Simulation summary

crystal & space group & method & volume per atom [A^3/atom] & observed \\
\hline
Ni$_3$NbO$_6$ & Pbcn, no. 60 & r²SCAN+U & 10 & - \\
Cs$_2$SrCdI$_6$ & P$\bar{3}$m1, no. 164 & r²SCAN+rVV10 & 45 & - \\
tetragonal LiMnO2 & I41/amd & r²SCAN+U & 9 & volume 9.22 Å³/atom (diffraction) \\
GeAs$_2$S & P$\bar{3}$m1, no. 164 & rev-vdW-DF2 & 23 & - \\
Cu$_2$HfRuS$_5$ & P2$_1$/c, no. 14 & r²SCAN+rVV10 & 18 & - \\
MnRhBe$_2$ & Fm$\bar{3}$m, no. 225 & DFT-r2SCAN & 11 & - \\
Sr$_2$AgF$_7$ & P2$_1$/c, no. 14 & DFT-r2SCAN & 14 & - \\
TaFe$_2$As$_3$ & P6$_3$/mcm, no. 193 & r²SCAN+rVV10 & 16 & - \\
ScCo2Pt & I4/mmm & DFT-r2SCAN & 14 & - \\
Ru$_3$V$_2$O$_{10}$ & P4$_2$/mnm, no. 136 & r²SCAN+rVV10 & 10 & - \\
MnHfN$_2$ & P3m1, no. 156 & DFT-r2SCAN & 12 & - \\
rock salt barium monosulfide & Fm$\bar{3}$m, no. 225 & SCAN & 33 & volume 32.58 Å³/atom (diffraction) \\
Na$_2$CrN$_2$ & Ibam, no. 72 & DFT-PBEsol & 13 & - \\
RuIrTaSe$_6$ & C2/m, no. 12 & r²SCAN+rVV10 & 22 & - \\
SrLaIn$_4$ & Imm2, no. 44 & DFT-r2SCAN & 29 & - \\
CaBi2TeSe3 & P3m1 & DFT-r2SCAN & 31 & - \\
ThCo$_2$Si$_2$ & I4/mmm, no. 139 & DFT-r2SCAN & 16 & - \\
MnFeB & P4/mbm, no. 127 & DFT-r2SCAN & 10 & - \\
MgMn2Te3 & Cmc21 & r²SCAN+rVV10 & 32 & - \\
MnCu$_2$ & Cmme, no. 67 & DFT-r2SCAN & 12 & - \\
SrMnWO$_6$ & P6$_3$22, no. 182 & r²SCAN+U & 13 & - \\
Pd$_2$HfO$_6$ & Pnnm, no. 58 & DFT-r2SCAN & 11 & - \\
Co$_2$Sn$_5$ & C2/c, no. 15 & DFT-r2SCAN & 20 & - \\
BaMnTaO$_5$ & C2/m, no. 12 & r²SCAN+U & 13 & - \\
Mo$_5$NiP$_2$ & Fmmm, no. 69 & r²SCAN+rVV10 & 14 & - \\
CoSc$_2$ZrO$_6$ & Pcca, no. 54 & r²SCAN+U & 12 & - \\
BiNbSe$_4$ & P6$_3$/mmc, no. 194 & r²SCAN+rVV10 & 25 & - \\
distorted 1T-niobium(IV) telluride & - & r²SCAN+rVV10 & 27 & volume 26.20 Å³/atom (diffraction) \\
PbHg$_2$F$_6$ & P321, no. 150 & DFT-r2SCAN & 14 & - \\
SeO & C2 & r²SCAN+rVV10 & 18 & - \\
TiGe$_2$O$_6$ & Pnnm, no. 58 & r²SCAN+U & 10 & - \\
Cu$_2$Be$_2$GeO$_5$ & Cc, no. 9 & DFT-r2SCAN & 10 & - \\